First-principles data

| Compound | measured | Functional | Result |
|---|---|---|---|
| Mo | plasma energy = 5.78 eV (from infrared Drude fit, optical); Mo (Im-3m): product of resistivity and mean free path = 6.2 10⁻¹⁶ Ω m² (film, 295 K, by Fuchs' model, Fuchs-Sondheimer fit of resistivity against thickness) | PBEsol | density of states N(E) averaged over approximately EF ± 0.2 eV 0.613 states/eV per atom; average vF 8.071 10⁵ m/s; polarization-averaged intraband plasma energy 8.847 eV; direction-averaged ρλ 5.854 10⁻¹⁶ Ω m² |
| CrB-type ScSi | - | PBE | density of states N(E) averaged over approximately EF ± 0.2 eV 0.515 states/eV per atom |